Simulation summary

Ni by GGA-PBEsol → elastic stiffness c44 153.7 GPa, maximum local spin moment 0.675 μ_B, ν (Hill average) 0.292, longitudinal wave speed c<sub>L</sub> in a polycrystal 6.363 km s⁻¹, transverse wave speed c<sub>T</sub> in a polycrystalline solid 3.448 km s⁻¹, Debye temperature (elastic) 525.0 K; vs experiment: C44 125 GPa (cubic, single crystal, 298 K), ordered moment 0.6 μB (fcc, for Ni, 0 K, neutron diffraction), Poisson's ratio 0.306 (293 K), longitudinal speed of sound 6.04 km/s (polycrystal, 295 K), transverse speed of sound 3 km/s (isotropic), Debye temperature 450 K (fcc)
ScSiGeNbO<sub>8</sub> (I-4m2) by MACE-MPA-0+D3(BJ) (machine-learned potential) → elastic stiffness c44 70.05 GPa, max. Γ phonon freq. (computed cell) 975.0 cm^-1, ΔH<sub>mix</sub> relative to ScSi<sub>2</sub>NbO<sub>8</sub> (I-4m2) and ScGe<sub>2</sub>NbO<sub>8</sub> (I-4m2) 3.091 meV/atom, ν (Hill average) 0.331, longitudinal wave speed c<sub>L</sub> in a polycrystal 8.247 km s⁻¹, transverse wave speed c<sub>T</sub> in a polycrystalline solid 4.145 km s⁻¹